Computed values

## Ti<sub>2</sub>W<sub>3</sub>C<sub>5</sub> in Amm2
PBEsol results
electronic density of states near the Fermi level (within about 0.2 eV): 0.749 states/eV per atom
G<sub>Hill</sub>: 165.5 GPa
VRH Young's modulus: 422.6 GPa
Poisson's ratio ν<sub>H</sub> in the Hill approximation: 0.277
speed of sound (longitudinal, polycrystalline): 6.878 km/s
v<sub>t</sub> (polycrystal): 3.821 km/s

## Zr<sub>5</sub>Mo in C2/m
SG4 results
electronic density of states near the Fermi level (within about 0.2 eV): 1.338 states/eV per atom

## TaRh in Cmcm
BEEF-vdW results
electronic density of states near the Fermi level (within about 0.2 eV): 0.779 states/eV per atom
average band velocity magnitude at E<sub>F</sub>: 3.647 10⁵ m/s

## HfZnBi in I4/mmm
r2SCAN results
electronic density of states near the Fermi level (within about 0.2 eV): 0.430 states/eV per atom

## NiPt in R-3m, +2.25% biaxial strain in the (10-10) plane, other dimensions held
r2SCAN results
electronic density of states near the Fermi level (within about 0.2 eV): 0.579 states/eV per atom
average band velocity magnitude at E<sub>F</sub>: 5.619 10⁵ m/s
spin polarisation in the vicinity of the Fermi level: -35.78 %
largest local spin magnetic moment μ<sub>spin</sub>: 1.032 μ_B
E<sub>strain</sub>: 19.98 meV per atom
average in-plane normal stress (+ tensile, − compressive): 9.977 GPa
measured: unstrained Ni0.5Pt0.5 (alloy, Fm-3m): ordered moment 0.28 μB (for Ni, magnetic diffuse neutron scattering)

## RhNiP in F-43m, on the lattice of CuNiP
rSCAN results
electronic density of states near the Fermi level (within about 0.2 eV): 0.492 states/eV per atom
average band velocity magnitude at E<sub>F</sub>: 4.754 10⁵ m/s
largest local spin magnetic moment μ<sub>spin</sub>: 0.000 μ_B

## TaNb<sub>2</sub> in Cmcm
LDA results
electronic density of states near the Fermi level (within about 0.2 eV): 1.511 states/eV per atom

## La<sub>2</sub>HfN in Immm
PBEsol results
electronic density of states near the Fermi level (within about 0.2 eV): 0.983 states/eV per atom
average band velocity magnitude at E<sub>F</sub>: 3.013 10⁵ m/s
G<sub>Hill</sub>: 26.18 GPa
VRH Young's modulus: 66.51 GPa
Poisson's ratio ν<sub>H</sub> in the Hill approximation: 0.271
speed of sound (longitudinal, polycrystalline): 3.232 km/s

## YScNi4Ga2 in P-6m2
HISS+SOC results
electronic density of states near the Fermi level (within about 0.2 eV): 0.439 states/eV per atom

## AgAl<sub>5</sub> in P-62m
PBEsol results
electronic density of states near the Fermi level (within about 0.2 eV): 0.410 states/eV per atom
direction-averaged ω<sub>p</sub>: 9.820 eV
unscreened plasma energy in the basal plane: 9.158 eV
ħω_p,c: 11.03 eV
⟨ρλ⟩ (orientational average): 6.494 10⁻¹⁶ Ω m²
in-plane ρλ product: 7.268 10⁻¹⁶ Ω m²

## NbW in Cmme
rMS-RPBEl results
electronic density of states near the Fermi level (within about 0.2 eV): 0.641 states/eV per atom
average band velocity magnitude at E<sub>F</sub>: 6.100 10⁵ m/s
total energy with respect to the Cmmm structure: 10.64 meV per atom

## W<sub>3</sub>Rh<sub>2</sub>Pt in P3m1
r2SCAN results
electronic density of states near the Fermi level (within about 0.2 eV): 0.873 states/eV per atom
direction-averaged ω<sub>p</sub>: 5.666 eV
unscreened plasma energy in the basal plane: 6.548 eV
ħω_p,c: 3.250 eV
⟨ρλ⟩ (orientational average): 7.769 10⁻¹⁶ Ω m²
in-plane ρλ product: 6.016 10⁻¹⁶ Ω m²

## SnCuGe in F-43m
LDA results
remark: doubtful
electronic density of states near the Fermi level (within about 0.2 eV): 0.499 states/eV per atom
average band velocity magnitude at E<sub>F</sub>: 9.885 10⁵ m/s

## Zn<sub>2</sub>InN in R-3m
HSE03 results
electronic density of states near the Fermi level (within about 0.2 eV): 0.237 states/eV per atom
average band velocity magnitude at E<sub>F</sub>: 5.891 10⁵ m/s

## Ni<sub>5</sub>Cu in P4/mmm
PBEsol results
electronic density of states near the Fermi level (within about 0.2 eV): 1.487 states/eV per atom
spin polarisation in the vicinity of the Fermi level: -73.82 %
largest local spin magnetic moment μ<sub>spin</sub>: 0.663 μ_B

## Pb<sub>4</sub>CGe<sub>3</sub> in P-4m2, +3% biaxial strain in the (001) plane
rev-vdW-DF2 results
electronic density of states near the Fermi level (within about 0.2 eV): 0.283 states/eV per atom
E<sub>strain</sub>: 8.549 meV per atom
average in-plane normal stress (+ tensile, − compressive): 1.447 GPa

## Y3Si in Pm-3m
r2SCAN results
electronic density of states near the Fermi level (within about 0.2 eV): 1.246 states/eV per atom
average band velocity magnitude at E<sub>F</sub>: 3.401 10⁵ m/s
direction-averaged ω<sub>p</sub>: 4.465 eV
⟨ρλ⟩ (orientational average): 10.23 10⁻¹⁶ Ω m²

## GaB2Sb3 in P3m1
LDA results
electronic density of states near the Fermi level (within about 0.2 eV): 0.127 states/eV per atom

## AlPt2Zn2Ga2 in R-3m
LDA results
electronic density of states near the Fermi level (within about 0.2 eV): 0.312 states/eV per atom

## CaLiLuIn in F-43m
optB86b-vdW results
electronic density of states near the Fermi level (within about 0.2 eV): 0.619 states/eV per atom
average band velocity magnitude at E<sub>F</sub>: 3.890 10⁵ m/s
G<sub>Hill</sub>: 27.60 GPa
VRH Young's modulus: 67.80 GPa
C11: 62.48 GPa
C12: 31.09 GPa

## CaAg<sub>3</sub>Si<sub>2</sub> in Cmmm
vdW-DF2 results
electronic density of states near the Fermi level (within about 0.2 eV): 0.443 states/eV per atom

## Pb2GeSn in P3m1
LDA results
electronic density of states near the Fermi level (within about 0.2 eV): 0.213 states/eV per atom

## TaWTi<sub>2</sub>C<sub>4</sub> in P3m1
r2SCAN+SOC results
electronic density of states near the Fermi level (within about 0.2 eV): 0.490 states/eV per atom

## Zr<sub>2</sub>AgGa in P4/mmm
SOGGA results
electronic density of states near the Fermi level (within about 0.2 eV): 0.809 states/eV per atom
average band velocity magnitude at E<sub>F</sub>: 3.910 10⁵ m/s
G<sub>Hill</sub>: 47.26 GPa
VRH Young's modulus: 125.4 GPa
C11: 150.1 GPa
C12: 99.50 GPa